Calculated properties

Ti$_{2}$MoS$_{4}$ (C2/m)
functional: HSE06
calculated minimum direct energy gap: 0.64 eV

Ba2YTaO6 (I4/m)
functional: HSE06
calculated minimum direct energy gap: 5.08 eV
calculated energy gap including spin-orbit interaction: 5.02 eV
calculated smallest direct gap including spin–orbit coupling (SOC): 5.02 eV
expt.: Ba2YTaO6 (Fm-3m): band gap = 4.6 eV (powder, diffuse reflectance)

RbKNbCl$_{6}$ (P-31c)
functional: HSE06
calculated minimum direct energy gap: 1.65 eV

Cs$_{3}$NaU$_{3}$Se$_{8}$ (R-3m)
functional: r2SCAN+rVV10
calculated minimum direct energy gap: 0.60 eV
calculated energy gap including spin-orbit interaction: 0.41 eV

KCuIrBr$_{6}$ (C2)
functional: HSE06
calculated minimum direct energy gap: 1.43 eV

Sm$_{3}$SbO$_{7}$ (Cmcm)
functional: HSE06
remark: 4f levels left out
calculated minimum direct energy gap: 4.86 eV
calculated energy gap including spin-orbit interaction: 4.54 eV
calculated smallest direct gap including spin–orbit coupling (SOC): 4.85 eV

SrCuMgF6 (P-31c)
functional: r²SCAN
calculated minimum direct energy gap: 1.16 eV

Ca$_{2}$TeF$_{2}$ (I4/mmm)
functional: HSE06
calculated minimum direct energy gap: 3.34 eV
calculated energy gap including spin-orbit interaction: 2.24 eV
calculated smallest direct gap including spin–orbit coupling (SOC): 3.07 eV

ferric potassium sulfate (KFe(SO$_{4}$)$_{2}$) (P-3)
functional: HSE06
calculated minimum direct energy gap: 3.73 eV

NaHgCdF$_{6}$ (Pc)
functional: HSE06
calculated minimum direct energy gap: 1.85 eV
calculated energy gap including spin-orbit interaction: 1.82 eV

BaPo(BO$_{3}$)$_{2}$ (R-3)
functional: HSE06
calculated minimum direct energy gap: 4.72 eV
calculated energy gap including spin-orbit interaction: 3.82 eV
calculated smallest direct gap including spin–orbit coupling (SOC): 3.82 eV

LiTlO$_{2}$ (I4$_{1}$/amd)
functional: GW (G0W0@r2SCAN)
calculated minimum direct energy gap: 2.41 eV
spectral weight of the quasiparticle peak at the VBM: 0.73
CBM quasiparticle weight Z: 0.77
calculated energy gap including spin-orbit interaction: 1.27 eV
calculated smallest direct gap including spin–orbit coupling (SOC): 2.41 eV

Rb$_{7}$Fe$_{2}$O$_{8}$ (P2$_{1}$/c)
functional: r2SCAN+U
calculated minimum direct energy gap: 0.19 eV

Ba$_{2}$Ag$_{2}$Te$_{3}$ (C2/m)
functional: HSE06
calculated minimum direct energy gap: 2.05 eV
calculated energy gap including spin-orbit interaction: 1.72 eV
calculated smallest direct gap including spin–orbit coupling (SOC): 1.88 eV

CsTlSiSeS$_{2}$ (C2/m)
functional: HSE06
calculated minimum direct energy gap: 3.37 eV
calculated energy gap including spin-orbit interaction: 3.04 eV
calculated smallest direct gap including spin–orbit coupling (SOC): 3.20 eV

C$_{6}$H$_{8}$CdCl$_{2}$N$_{2}$ (P2$_{1}$/m)
functional: HSE06
calculated minimum direct energy gap: 4.33 eV
calculated energy gap including spin-orbit interaction: 4.21 eV

GdYF$_{6}$ (P-6)
functional: r²SCAN
calculated minimum direct energy gap: 6.71 eV

Pr$_{3}$WO$_{6}$Cl$_{3}$ (P6$_{3}$/m)
functional: HSE06
remark: 4f levels left out
calculated minimum direct energy gap: 4.51 eV
calculated energy gap including spin-orbit interaction: 4.49 eV
calculated smallest direct gap including spin–orbit coupling (SOC): 4.49 eV
expt.: optical gap = 3.34 eV (powder, diffuse reflectance)

lead zirconium oxide (PbZrO$_{3}$) (P2$_{1}$/c)
functional: HSE06
calculated minimum direct energy gap: 4.10 eV
calculated energy gap including spin-orbit interaction: 3.81 eV
calculated smallest direct gap including spin–orbit coupling (SOC): 3.92 eV

RbTlVI$_{6}$ (P312)
functional: r2SCAN+U+rVV10
calculated minimum direct energy gap: 0.68 eV
calculated energy gap including spin-orbit interaction: 0.69 eV

CaMgGeO$_{4}$ olivine
functional: GW (G0W0@r2SCAN)
calculated minimum direct energy gap: 6.80 eV
spectral weight of the quasiparticle peak at the VBM: 0.79
CBM quasiparticle weight Z: 0.85
calculated energy gap including spin-orbit interaction: 6.78 eV
calculated smallest direct gap including spin–orbit coupling (SOC): 6.80 eV

Ca$_{2}$NbMoO$_{6}$ (C2/m)
functional: HSE06
calculated minimum direct energy gap: 2.11 eV

NaFe$_{2}$Br$_{6}$ (C2)
functional: r2SCAN+U+rVV10
calculated minimum direct energy gap: 1.42 eV

Na$_{2}$LiSnBr$_{6}$ (R3)
functional: HSE06
calculated minimum direct energy gap: 0.88 eV
calculated energy gap including spin-orbit interaction: 0.78 eV

RbBiClF3 (C2/m)
functional: HSE06
calculated minimum direct energy gap: 5.58 eV
calculated energy gap including spin-orbit interaction: 4.71 eV
calculated smallest direct gap including spin–orbit coupling (SOC): 4.78 eV

Sr3GaSb3 (Cmce)
functional: HSE06
calculated minimum direct energy gap: 0.56 eV
calculated energy gap including spin-orbit interaction: 0.34 eV
calculated smallest direct gap including spin–orbit coupling (SOC): 0.34 eV

C$_{7}$H$_{6}$N$_{4}$ (P2$_{1}$/c)
functional: HSE06
calculated minimum direct energy gap: 4.18 eV
calculated energy gap including spin-orbit interaction: 4.18 eV

Zn$_{2}$In$_{2}$O$_{5}$ (P6$_{3}$/mmc)
functional: r²SCAN
calculated minimum direct energy gap: 1.29 eV

BaIn$_{2}$Te$_{2}$Se$_{2}$ (Cccm)
functional: HSE06
calculated minimum direct energy gap: 2.45 eV
calculated energy gap including spin-orbit interaction: 2.14 eV
calculated smallest direct gap including spin–orbit coupling (SOC): 2.37 eV

Cs$_{2}$SrCd$_{2}$S$_{4}$ (C2/m)
functional: HSE06
calculated minimum direct energy gap: 2.96 eV
calculated energy gap including spin-orbit interaction: 2.94 eV

LaRbS2 (R-3m)
functional: HSE06
calculated minimum direct energy gap: 3.74 eV
calculated energy gap including spin-orbit interaction: 3.43 eV
expt.: LaRbS2 (R-3m): band gap = 3.84 eV (doped, band edge in photoluminescence excitation)

CuZn$_{3}$InS$_{5}$ (P1)
functional: HSE06
calculated minimum direct energy gap: 2.18 eV
calculated energy gap including spin-orbit interaction: 2.17 eV